1. TlSe-type InGaTe2 (space group I4/mcm): r2SCAN+rVV10 net magnetic moment μ 0.00 μB per atom
2. LaSnO (space group P4/nmm): r2SCAN K$_{0}$ 67 GPa
3. NaPb3Te4 (space group Cmmm), (201) surface: r2SCAN+rVV10 surface energy σ 0.31 J m⁻²
4. ScTa$_{2}$C$_{3}$ (space group C2/m): r2SCAN volume 11.4 Å3/atom
5. melilite-type Ca$_{2}$BeSi$_{2}$O$_{7}$: r2SCAN+rVV10 K$_{0}$ 121 GPa
6. Na$_{3}$Sr$_{3}$GaP$_{4}$ (space group P6$_{3}$mc): r2SCAN net magnetic moment μ 0.00 μB per atom
7. YGa$_{28}$Al$_{3}$O$_{48}$ (space group P1): r2SCANh volume 10.4 Å3/atom
8. CuMn$_{2}$O$_{5}$ (space group C2/c): r2SCAN+U+rVV10 E$_{form}$ -1.52 eV per atom
9. Sr$_{3}$As$_{4}$ (space group Fdd2), (010) slab: r2SCAN+rVV10 ionization potential 3.52 eV
10. NbSi$_{31}$ (space group Cm): r2SCAN E$_{form}$ 0.11 eV per atom
11. K$_{2}$FeF$_{5}$ (space group Pnma): r2SCAN+U volume 14.9 Å3/atom [measured: volume 15.15 Å³/atom (296 K, diffraction)]
12. AgHC2O2 (space group P21/c), (10-2) surface: the study of adsorption in HSE06 (starting from r2SCAN+rVV10's structures) HSE06 adsorption energy of CO -0.47 eV